WMoS3Se [P3m1] (+1.6% biaxial strain in the (0001) plane, other dimensions held) was studied in GW (G₀W₀@LDA) (remark: doubtful), where its calculated band-gap energy equals 0.9 eV.

Within GW (G₀W₀@PBE), rhombohedral CsGeBr3 is found to have a calculated band-gap energy of 2.4 eV.

Within DFT (LDA), trigonal InBP2 [P3m1, No. 156] is found to have an average volume per atom of 17 Å³ per atom.

Within DFT-PBEsol, trigonal ZrTa [P-3m1, No. 164] is found to have a formation enthalpy of 0.2 eV atom⁻¹.

Within rev-vdW-DF2, hexagonal BN [P-6m2, No. 187] ([11-20] axis strained uniaxially by +3%) is found to have a calculated band-gap energy of 4.2 eV. Experiment gives unstrained BN (P-6m2) an optical gap of 6.04 eV (deep-UV cryogenic micro-photoluminescence of the exciton).

hexagonal ordered Pt2Ge1.5Si1.5 [P-6m2, No. 187] was studied in PET-MAD-S 1.6 (machine-learned potential), where its lowest zone-center optical phonon frequency (negative if imaginary) equals 16.23 1/cm.

orthorhombic NaC8 [Fddd, No. 70] was studied in RPBE, where its formation enthalpy equals -0.1 eV atom⁻¹.

Within DFT-PBE, Ti2TaVS8 [Cmm2] (+1% biaxial strain in the (100) plane) is found to have a density of states within about 0.4 eV of the Fermi energy of 0.445 states/eV per atom, a spin polarization near EF of 44.47 % and a maximum site-projected spin moment of 1.482 μ_B.